Calculated properties

| Compound | Space group | Theory | E_form [eV/atom] | experiment |
|---|---|---|---|---|
| AlCo2Ge2 | No. 164 | r2SCAN | -0.2 | - |
| B2O11Sn4 | No. 2 | r2SCAN | -2.0 | - |
| CuTe | No. 156 | r²SCAN+D4 | 0.0 | CuTe (Pmmn): formation enthalpy = -23.6 kJ/mol (powder, 298 K, emf) |
| LuO4U | No. 166 | r2SCAN | -3.7 | - |
| Fe2IrRu | No. 225 | r2SCAN | -0.1 | - |
| Pt3W | No. 187 | r2SCAN | -0.2 | - |
| NbIrSi | F-43m | r2SCAN | -0.8 | - |
| MgNb4O8 | No. 216 | r2SCAN | -2.6 | - |
| N2SiSr | No. 15 | r2SCAN | -1.4 | - |
| Cu12Ga5Al7S24 | P1 | r2SCAN | -0.9 | - |
| CsWO3F | P-6 | r2SCAN | -2.6 | - |
| As2BeSi | No. 26 | r2SCAN | -0.3 | - |
| Si39C41 | P1 | r2SCAN | -0.3 | - |
| CdHg14Te15 | No. 6 | r²SCAN+rVV10 | -0.1 | - |
| N20Ti19 | No. 65 | r2SCAN | -1.9 | - |
| AlBr4I2Ir | No. 2 | r²SCAN+rVV10 | -0.7 | - |